DFT results

According to HSE, CsTlF₂ (space group C2/m, No. 12) has an atomic volume of 26.4 Å3/atom.

At the r²SCAN level, Mg₂Cd₂S₃Se (space group P4/mmm, No. 123) shows an atomic volume of 19.8 Å3/atom.

At the GGA-PBEsol level, Ag₇Cu₃ (space group P4/mmm, No. 123) shows an atomic volume of 15.1 Å3/atom.

At the r²SCAN level, Cu₂AlBS₄ (space group I-4, No. 82) shows an atomic volume of 16.2 Å3/atom.

According to PET-OMat-S (machine-learned potential), Ba₄Ca₂FeRuSe₁₂ (space group C2/m, No. 12) has an atomic volume of 28.5 Å3/atom.

At the GGA-PBEsol level, SrAu₃Si₂ (space group C2/m, No. 12) shows an atomic volume of 19.6 Å3/atom.

According to GGA-PBEsol, Cu₃Sc₂InO₆ (space group C2/m, No. 12) has an atomic volume of 12.9 Å3/atom.

According to vdW-DF2, RuPd2Pt6 (space group Immm) (remark: doubtful: the cells may be in different spin or electronic states, so their differences needn't come from the stated change) has an atomic volume of 17.1 Å3/atom.

At the PET-MAD-S 1.6 (machine-learned potential) level, CaGa₄ (space group Fmmm, No. 69) shows an atomic volume of 19.9 Å3/atom.

At the SCAN+rVV10 level, Ba₂CaO₃ (space group Immm, No. 71) shows an atomic volume of 18.5 Å3/atom.

According to MACE-MPA-0 (machine-learned potential), MoNi₄ (space group I4/m, No. 87) has an atomic volume of 11.8 Å3/atom. Measurements on it find a volume of 11.66 Å³/atom (diffraction).

At the r²SCAN level, Mg4ZnIn5 (space group P-1) shows an atomic volume of 22.3 Å3/atom.

At the SevenNet-l3i5 (machine-learned potential) level, InGa₄Sb₅ (space group Imm2, No. 44) shows an atomic volume of 30.9 Å3/atom.

At the MACE-MPA-0 (machine-learned potential) level, La₃CoBi (space group R-3m, No. 166) shows an atomic volume of 29.8 Å3/atom.

At the GGA-PBEsol level, Hf₂Al₅Ga (space group C222, No. 21) shows an atomic volume of 16.8 Å3/atom.

According to GGA-PBEsol, Rh₂WO₆ (space group P4₂/mnm, No. 136) has an atomic volume of 10.6 Å3/atom.